DFT results

| Compound | Space group | System | experimental value | Functional | Result |
|---|---|---|---|---|---|
| MgSnP2 | I-42d | +3.6% uniaxial strain along [110], other dimensions held | - | DFT-HSE06 | computed direct band gap 1.866 eV |
| LiSr2AgO4 | P4/mmm | - | - | optB86b-vdW | computed direct band gap 0.727 eV |
| PbGeO4 | I41md | - | - | DFT-HSE06 | computed direct band gap 1.432 eV |
| LiHgCl3 | C2/m | - | - | HSE06+D3(BJ) | computed direct band gap 3.717 eV; hole conductivity effective mass (directional harmonic mean) 1.452 m_e |
| MgHgZn2Te4 | P3m1 | -3% biaxial strain in the (0001) plane, other dimensions held | - | PBE0 | computed direct band gap 2.079 eV; elastic strain energy 18.86 meV atom⁻¹; direction-averaged in-plane stress σ_ip (positive for tension) -3.384 GPa |
| Na2TlPS4 | I-42m | - | - | WC | computed direct band gap 2.717 eV |
| Pb3S2Se | C2/c | -2.4% biaxial strain in the (001) plane | - | DFT-HSE06 | computed direct band gap 0.704 eV; elastic strain energy 8.454 meV atom⁻¹; direction-averaged in-plane stress σ_ip (positive for tension) -2.091 GPa |
| SnCdTe2 | P3m1 | -1.5% biaxial strain in the (0001) plane | - | HSEsol | computed direct band gap 0.403 eV |
| Ga6AlSb7 | R3m | - | - | DFT (LDA) | computed direct band gap 0.221 eV |
| CsRbHCl | R3m | +0.8% biaxial strain in the (0001) plane | - | evGW0@r2SCAN | computed direct band gap 6.434 eV |
| MgSiO3 | Ibam | +2.25% shear strain between [001] and [010] | unstrained MgSiO3 (enstatite, Pbca): band gap = 8.8 eV (300 K, normal-incidence specular reflectance) | DFT-r2SCAN | computed direct band gap 5.343 eV |
| w-BN | P63mc | +2.4% uniaxial strain along [11-20] | BN (hexagonal (layered), P63/mmc): smallest direct gap = 6.42 eV (film, 300 K, photocurrent excitation spectroscopy) | DD-r2SCANH | computed direct band gap 10.45 eV |
| Ca4N2ClI | P-6m2 | -3% uniaxial strain along [11-20] | - | r2SCAN0 | computed direct band gap 4.390 eV |
| Sb4Se3 | Pnma | at 1.5 GPa | - | vdW-DF-cx | computed direct band gap 0.786 eV |
| Ge3Si5 | R3m | on the lattice of Sn3Si5 | - | DFT-HSE06 | computed direct band gap 0.809 eV |
| Al6P5As | C222 | - | - | DFT-PBEsol | computed direct band gap 1.399 eV |